Crystal & Space group & Case & Method & Remark & Result & measured \\
\hline
Pb$_{2}$SbVO$_{6}$ & Pmm2 & - & GGA-PBEsol & - & density of states within about 0.2 eV of the Fermi level 0.242 states/eV per atom; spin polarisation near the Fermi level 65.96 %; largest spin moment on one atom 0.640 μB & - \\
La$_{3}$Pb$_{7}$ & Cmmm & - & r²SCAN+rVV10 & - & density of states within about 0.2 eV of the Fermi level 0.526 states/eV per atom & - \\
cubic SrRuO3 & Pm-3m & - & CHGNet 0.3.0 (machine-learned potential) & - & volume 12.6 Å³ per atom & SrRuO3 (Pnma): volume 12.08 Å³/atom (diffraction) \\
LaHfNO2 & Pmma & - & MS2 & - & calculated smallest direct gap 1.451 eV & LaHfNO2 (Pnma): band gap 3.35 eV \\
GaB$_{5}$N$_{4}$P$_{2}$ & Amm2 & - & GFN1-xTB (tight binding) & doubtful: it relaxed to a cell whose proportions differ from the given one's by over 8% & volume 12.0 Å³ per atom & - \\
LiPdGa$_{2}$ & Fm-3m & at 10 GPa & GGA-PBEsol & - & calculated band gap 0.00 eV & - \\
HfZrVS$_{6}$ & P3m1 & - & GGA-PBEsol & - & density 4.933 g/cm³; mean distance to the nearest neighbour 2.536 Å; lattice constant a 3.942 Å; lattice constant c 12.83 Å; mean distance from the S site to its first shell of neighbours 2.927 Å & - \\
rock-salt ZrC & - & - & GGA-PBEsol & - & elastic constant C44 157.4 GPa; Poisson's ratio (Hill average) 0.206; longitudinal speed of sound in a polycrystal 8.329 km/s; transverse speed of sound in a polycrystal 5.067 km/s; elastic Debye temperature 714.5 K & C44 159.3 GPa (rock salt, single crystal), Poisson's ratio 0.19 (298 K), longitudinal speed of sound 8.24 km/s (298 K), Debye temperature 587 K (diffraction) \\
ordered Ge$_{0.25}$Si$_{0.75}$O$_{2}$ & P321 & -1% biaxial strain in the (0001) plane & GGA-PBEsol & - & lattice constant a 5.016 Å; lattice constant c 17.67 Å; density 2.458 g/cm³; mean distance to the nearest neighbour 1.636 Å; shortest distance from O to its first shell of neighbours 1.619 Å; strain normal to the (0001) plane 0.264 % & - \\
Sc4GaN5 & C2/m & - & PET-OMAD-S (machine-learned potential) & - & formation energy -1.69 eV per atom & - \\
ordered Sn$_{0.125}$Si$_{0.875}$C & Pm & - & SCAN & doubtful: it includes the strain energy of another functional's geometry & formation energy -0.12 eV per atom & - \\
Fe$_{2}$Pt$_{2}$PdNi & Cm & +3.6% uniaxial strain along [100] & DFT-LDA & - & longest distance from Pt to its first shell of neighbours 2.708 Å; mean transverse strain -1.120 % & - \\
GaAl2 & P-3m1 & +2.4% biaxial strain in the (0001) plane, other dimensions held & GGA-PBEsol & without LO-TO splitting & highest zone-center phonon 258 cm⁻¹ & - \\
VNbC$_{2}$ & R-3m & - & PET-MAD-S 1.6 (machine-learned potential) & - & volume 10.2 Å³ per atom & - \\
LiTaO$_{3}$ & P4/mbm & - & r²SCAN & - & calculated smallest direct gap 3.221 eV & LiTaO3 (R3c): smallest direct gap 4.9 eV (298 K) \\
ordered Sc$_{0.6}$In$_{0.4}$N & C2/m & - & GGA-PBE & doubtful & hole mass (harmonic mean over directions) 0.499 m_e & - \\
Ga$_{2}$NP & P3m1 & +1% biaxial strain in the (0001) plane & GGA-PBE & - & strain normal to the (0001) plane -0.430 % & - \\
D023 HfAl$_{3}$ & - & +3% biaxial strain in the (110) plane & GGA-PBEsol & - & density of states within about 0.2 eV of the Fermi level 0.278 states/eV per atom; energy relative to the unstrained cell 23.83 meV/atom; mean in-plane stress, positive in tension 7.138 GPa & - \\
GeZrO$_{3}$ & Pm-3m & - & SevenNet-l3i5 (machine-learned potential) & - & formation energy -1.93 eV per atom & - \\
GeSe$_{2}$ & - & 2D sheet & GGA-PBEsol & - & work function 5.62 eV & - \\
ordered Pd$_{2}$Si$_{0.5}$Ge$_{0.5}$ & P-6m2 & - & GGA-PBE & - & density of states within about 0.2 eV of the Fermi level 0.488 states/eV per atom & - \\
ordered MoS$_{0.25}$Se$_{1.75}$ & P3m1 & -0.5% biaxial strain in the (0001) plane & PBE+D3(BJ) & - & strain normal to the (0001) plane 0.207 % & - \\
Eu$_{2}$CrMnBi$_{4}$ & Imm2 & - & GGA-PBEsol & - & largest spin moment on one atom 6.724 μB & - \\
PbZnTe$_{2}$ & R3m & - & HSE06@PBE & - & calculated smallest direct gap 1.816 eV & - \\
ordered AlSb$_{0.5}$As$_{0.5}$ & P-4m2 & - & GGA-PBE & - & calculated smallest direct gap 0.692 eV & - \\
La5ScO9 & P3m1 & - & SevenNet-l3i5 (machine-learned potential) & - & lowest optical phonon at the zone centre (negative if imaginary) -78.15 cm⁻¹ & - \\
MgZn2O3 & I-4m2 & - & HSE06@PBE & - & calculated smallest direct gap 3.232 eV & MgZn2O3 (alloy, P63mc): band gap 3.99 eV (film, optical transmission) \\
Ru$_{2}$CoNiAl$_{4}$ & Cmmm & -1% biaxial strain in the (001) plane & r²SCAN & - & longest distance from Al to its first shell of neighbours 2.976 Å; strain normal to the (001) plane 0.852 % & - \\
FePd$_{6}$Au & P4/mmm & +1% biaxial strain in the (110) plane & GGA-PBE & - & strain normal to the (110) plane -0.859 % & - \\
GeHfO$_{4}$ & Cmmm & - & GGA-PBEsol & - & volume 10.9 Å³ per atom & GeHfO4 (I41/a): volume 10.34 Å³/atom (diffraction) \\
ScAlO$_{3}$ & C2/m & - & GGA-PBEsol & - & electron effective mass 1.31 electron masses & - \\
SiGe & P1 & at 2.5 GPa & GGA-PBE & without LO-TO splitting & highest zone-center phonon 453 cm⁻¹ & Si0.5Ge0.5 (diamond-type random alloy, Fd-3m): highest zone-centre phonon 490 cm⁻¹ (film, 300 K, Raman scattering) \\